compound & space group & case & functional & remark & result & experimental value \\
\hline
SbGaSe2Te & - & atomically thin sheet, 2L, parallel orientation, Se eclipsing Se & PBEsol+D3 & doubtful & E_vac − EF 4.08 eV & - \\
NiPdPtCo & Pmmm & - & EAM (force field) & - & Hill shear modulus 59.47 GPa; polycrystalline Young's modulus (Hill) 163.0 GPa; highest phonon frequency at q = 0 for the cell used in the calculation 258.3 1/cm & - \\
ordered VTa0.5Nb0.5O4 & P-4m2 & m/n superlattice, m = 1, n = 1 & PBE+U & doubtful: so small a gap may close between the k-points & calculated bandgap 0.08 eV & - \\
tetragonal TiBaO3 & P4mm & - & DFT-PBE & - & atomic volume 13.4 Å³/atom & volume = 12.85 Å³/atom (diffraction) \\
Ti4CN & I-4m2 & - & DFT (LDA) & - & atomic volume 12.4 Å³/atom & - \\
CdMg2P2 & P-4m2 & - & DFT-r2SCAN & doubtful: it includes the strain energy of another functional's geometry & formation enthalpy -0.47 eV/atom & - \\
GaAlAsP & Pc & 2 + 2 superlattice & DFT-PBE & - & mh* (harmonic average over directions) 0.256 m_e & - \\
ordered InAl0.5Ga0.5AsBi & Pmm2 & m/n superlattice, m = 1, n = 1 & DFT-PBEsol & - & atomic volume 29.8 Å³/atom & - \\
ordered GaSe0.5S0.5 & - & atomically thin sheet, parallel-stacked bilayer, Se on top of S & PBE+D3(BJ) & - & calculated smallest valence-to-conduction band gap at the same k-point 1.873 eV & - \\
NbOS & - & atomically thin sheet, double layer, 180° relative rotation, O facing a hollow of the other layer & DFT-PBE & - & density of states within about 0.2 eV of the Fermi energy 1.193 states/eV per atom & - \\
WTaCN & P3m1 & m/n superlattice, m = 4, n = 4 & PET-OMat-S (machine-learned potential) & - & atomic volume 13.1 Å³/atom & - \\
Ge & - & - & AM05 & - & atomic volume 23.0 Å³/atom & volume = 22.64 Å³/atom (298 K, diffraction) \\
Ge2N2O & Cmc21 & - & DFT (LDA) & - & electron band mass 0.33 m_e & - \\
Cd2AsBr & - & atomically thin sheet, parallel-stacked bilayer, Cd on top of Br & DFT (LDA) & doubtful & E_vac − EF 4.80 eV & - \\
ordered Hf0.5Zr0.5C & P-6m2 & - & DFT (LDA) & - & density of states within about 0.4 eV of the Fermi energy 0.157 states/eV per atom & - \\
ordered Cd0.5Zn0.5Se & P-4m2 & - & DFT-r2SCAN & - & electron band mass 0.10 m_e & - \\
ordered Ga0.5Al0.5Sb0.5As0.5 & Pc & m/n superlattice, m = 2, n = 2 & PET-OMAD-S (machine-learned potential) & - & θD^el 287.7 K & - \\
CrNiAs & Pmm2 & - & DFT-PBE & - & density of states within about 0.4 eV of the Fermi energy 0.880 states/eV per atom; spin polarisation near the Fermi level 5.15 %; highest spin magnetic moment among all atomic sites 2.373 Bohr magnetons & CrNiAs (P-62m): ordered moment = 1.25 μB (powder, for Cr, neutron diffraction) \\
ordered Zn0.25Cd0.25Hg0.5S & P3m1 & m/n superlattice, m = 1, n = 1 & Stillinger-Weber (force field) & - & c44 26.74 GPa & - \\
MoSSe & - & atomically thin sheet, parallel-stacked bilayer, S on top of Se & DFT (LDA) & doubtful & electron affinity 3.88 eV & - \\
A15 AuNb3 & - & - & PET-MAD-S 1.6 (machine-learned potential) & - & atomic volume 17.8 Å³/atom & volume = 17.66 Å³/atom (diffraction) \\
HfBiZn & Pmmn & 2 + 2 superlattice & PET-OMat-S (machine-learned potential) & - & formation enthalpy 0.02 eV/atom & - \\
SiTe2 & - & atomically thin sheet, bilayer, 0° twist, Te over deeper-lying Te & DFT (LDA) & - & density of states within about 0.2 eV of the Fermi energy 0.445 states/eV per atom & - \\
ordered NiGe0.5Si0.5 & P21/m & - & DFT-PBE & - & density of states within about 0.4 eV of the Fermi energy 0.315 states/eV per atom & - \\